Calculated properties

PdCd3, (111) thin film, ~7 Å thick, outermost Cd replaced by Hg by WC -> work function 4.5 eV
NiPS3 (C2/m), nanosheet, 1 ML by LDA (remark: not the ground state) -> work function 5.3 eV
(010)-oriented PtNiGe2 surface (P2_1/m), d_slab = 5.4 Å by GGA-PBEsol -> work function 4.7 eV
(001)-oriented Ni3In2Bi2 surface (C2/m), d_slab = 5.2 Å by r2SCAN+SOC -> work function 4.2 eV
(100)-oriented ordered CoGe0.5Si0.5 surface (P2_1), d_slab = 13.4 Å by LDA -> work function 4.8 eV
(100)-oriented β-NiAs2 surface, d_slab = 7.0 Å by GGA-PBE -> work function 4.6 eV
CdO (Fm-3m), (110) surface, 10.0 Å film by GGA-PBEsol -> work function 5.0 eV
(001)-oriented PtCuAl2 surface (P2_1), d_slab = 14.5 Å by GGA-PBEsol -> work function 4.6 eV
(111)-oriented CaCd3 surface (Pm-3m), d_slab = 13.2 Å by GGA-PBEsol -> work function 3.4 eV
(111)-oriented Cu3Au-type Pt3Cd surface, d_slab = 9.2 Å by vdW-DF-C09 -> work function 5.0 eV
(001)-oriented pyrite-type IrTe2 surface, d_slab = 13.1 Å by GGA-PBE -> work function 4.5 eV [lab value: IrTe2 (P-3m1): work function 5.3 eV (single crystal, (001) face, 298 K, photoemission secondary-electron edge)]
Y2AlSnSi2 (C2/m), (010) surface, 4.2 Å film by GGA-PBE -> work function 3.3 eV
WMo (Cmmm), (100) surface, 9.5 Å film by GGA-PBE -> work function 4.0 eV
TaInS2 (P-6m2), (11-20) surface, 8.2 Å film by GGA-PBE -> work function 4.1 eV
LuLaTe6 (Amm2), nanosheet, 1 ML by vdW-DF-C09 -> work function 5.1 eV
(11-20)-oriented CoCu3Al2 surface (R-3m), d_slab = 3.9 Å by GGA-PBEsol -> work function 4.5 eV
(100)-oriented orthorhombic RuB2 surface, d_slab = 4.3 Å by GGA-PBEsol (remark: doubtful) -> work function 5.0 eV
ZrTi5N6 (C2/m), (010) surface, 13.7 Å film by r2SCAN+rVV10 -> work function 3.2 eV
(101)-oriented SrCo2As2 surface (I4/mmm), d_slab = 7.4 Å by GGA-PBEsol -> work function 4.1 eV
(010)-oriented CdCrTe2 surface (R3m), d_slab = 8.9 Å by GGA-PBEsol -> work function 4.7 eV
(001)-oriented ReSi surface (P2_13), d_slab = 9.5 Å by GGA-PBE -> work function 4.7 eV
(010)-oriented PtNi2 surface (P2_1/m), d_slab = 4.0 Å by GGA-PBE -> work function 4.8 eV
Ti2CN (C2/m), (010) surface, 4.5 Å film by GGA-PBEsol -> work function 3.8 eV
PdNiGeSi (P21/m), (010) surface, 6.9 Å film by r²SCAN -> work function 4.7 eV
(001)-oriented NbS2 surface (P4_2/mnm), d_slab = 8.2 Å by vdW-DF-C09 -> work function 4.6 eV
marcasite FeTe2 (Pnnm), (010) surface, 6.2 Å film by PW91 (remark: doubtful) -> work function 4.7 eV
ordered In0.5Ga0.5O, nanosheet by GGA-PBEsol (remark: doubtful) -> work function 4.5 eV
(110)-oriented RhPtAl2 surface (P4/mmm), d_slab = 4.4 Å by r²SCAN -> work function 5.0 eV
(010)-oriented Hf2Ti2NbN5 surface (Imm2), d_slab = 8.8 Å by GGA-PBEsol -> work function 2.7 eV
L10 AuAg (P4/mmm), (110) surface, 8.2 Å film by GGA-PBEsol -> work function 4.5 eV
PdSi, (100) thin film, ~11 Å thick, outermost Si replaced by Al by GGA-PBE -> work function 4.2 eV
(110)-oriented LiAg2Cd surface (Fm-3m), d_slab = 7.0 Å by PBE+D3 -> work function 3.9 eV